SCAN predicts that Zr6CO (#149) has a DOS near E_F (about ±0.4 eV) of 0.689 states/eV per atom. PET-MAD-S 1.6 (machine-learned potential) predicts that the (11-20) surface of CdHgTe2 (R3m) (4.7 Å film) has a surface energy per unit area of 0.20 J/m2. PBEsol gives MnSe (Fm-3m) (remark: not the ground state) a magnetic moment of 2.16 μ_B/atom. r2SCAN predicts that AgPdAl2(110) surface (#225) (6.6 Å film) has a DOS near E_F (about ±0.2 eV) of 0.369 states/eV per atom. r2SCAN gives Ta (#229) a mean atomic volume of 18.2 Å³ per atom. In experiments on it, the volume is 18.06 Å³/atom (diffraction). PBEsol predicts that Vac_Ta[0] in TaMoSSe3 (#156) (24-atom cell, from the pure elements) (remark: doubtful: it includes the strain energy of another functional's geometry) has a defect formation energy of 3.76 eV. PBEsol gives Ga_Sn in ordered Sn0.25Si0.25Ge0.5 (#156) (1 in 9) a lattice parameter a of 4.091 angstrom, a c of 6.789 angstrom, a ⟨d_NN⟩ (dopant site, 4-fold coordination) of 2.430 angstrom and a relative change in volume per atom of -1.311 %. PBEsol gives Ta_W (site 1 of 3) in ordered W0.75Mo0.25O3 (#75) (1 in 6) a substitution energy E_sub of -0.46 eV. PBEsol gives SrMgC2O6 (#26) a m_e* of 1.42 m_e. PBEsol predicts that the (001) surface of PdAuSn6Bi2 (P2) (5.9 Å film) has a workfunction of 3.87 eV. PBEsol gives CsRbSnClI5 (#44) (remark: doubtful: the gap is so narrow that the bands may be crossed or inverted) a calculated band gap of 0.13 eV. PBE+D3(BJ) predicts that Bi_Se[0] (6-fold site) in laitakarite (Bi4Se3) (#166) (28-atom cell) has a mean radial shift ⟨Δr⟩ of the defect's first neighbours (negative if inward) of 0.060 angstrom and a maximum host-atom displacement of 0.169 angstrom. PBE gives TaNbO5(010) surface (#11) (3.8 Å film) an electron affinity (EA) of 4.08 eV. vdW-DF2 predicts that TiPtSe4 (#12) (remark: doubtful: it includes the strain energy of another functional's geometry) has an excess enthalpy over a mechanical mixture of P-3m1 PtSe2 and P-3m1 TiSe2 of 18.69 meV per atom. PBE predicts that PtCu3(110) surface (#47) (8.7 Å film) has a calculated band gap of 0.00 eV. Measurements on bulk PtCu3 (disordered fcc (A1), Fm-3m) find a band gap of 0 eV (metallic, no gap). PBEsol predicts that WSiC2(11-20) surface (#156) (7.7 Å film) has an average nearest-neighbour interatomic distance of 1.888 angstrom, a z_max − z_min of the slab's atomic positions of 6.353 angstrom and a smallest interatomic separation of 1.807 angstrom.